Calculated properties

At the DFT (r2SCAN) level, Na4HgAs2 (R-3m) shows a volume of 28.1 Å³/atom.
According to r2SCAN+rVV10, Ca3SiI2 (P-3m1) has a volume of 33.9 Å³/atom.
At the DFT (r2SCAN) level, KMn2H5 (I222) shows a volume of 14.1 Å³/atom.
According to DFT (r2SCAN), ScNbO3 (R32) has a volume of 11.8 Å³/atom.
At the r2SCAN+D4 level, SiTeS (P2_1/c) shows a volume of 29.6 Å³/atom.
According to r2SCAN+rVV10, RaThF6 (R-3c) has a volume of 16.2 Å³/atom.
At the DFT (r2SCAN) level, L12-ordered CuAu3 (non-spin-polarized) shows a volume of 16.1 Å³/atom. When CuAu3 (Pm-3m) is measured, the volume is 15.58 Å³/atom (diffraction).
At the r2SCAN+D4 level, tolbachite (cupric chloride) shows a volume of 21.6 Å³/atom. As measured, it has a volume of 21.92 Å³/atom (diffraction).
According to DFT (r2SCAN), Tc3AlC (Pm-3m) has a volume of 13.2 Å³/atom.
According to DFT (r2SCAN), Cs2MnP2 (Ibam) has a volume of 33.9 Å³/atom.
According to DFT (r2SCAN), ScPt4AuGe (P4/mmm) (no spin) has a volume of 16.4 Å³/atom.
According to DFT (r2SCAN), La2NiGe3 (Fmmm) has a volume of 22.3 Å³/atom.
According to DFT (r2SCAN), TlPaF6 (P42/m) has a volume of 17.9 Å³/atom.
At the r2SCAN+rVV10 level, Cs2Ag2ZrTe4 (C222) shows a volume of 36.2 Å³/atom. Measurements on it find a volume of 35.74 Å³/atom (diffraction).
According to hybrid DFT (HSE06), ferroelectric RDP has a volume of 13.7 Å³/atom. Measurements on it find a volume of 13.04 Å³/atom (diffraction).
According to r2SCAN+rVV10, EuGaF5 (P2_1) has a volume of 12.2 Å³/atom.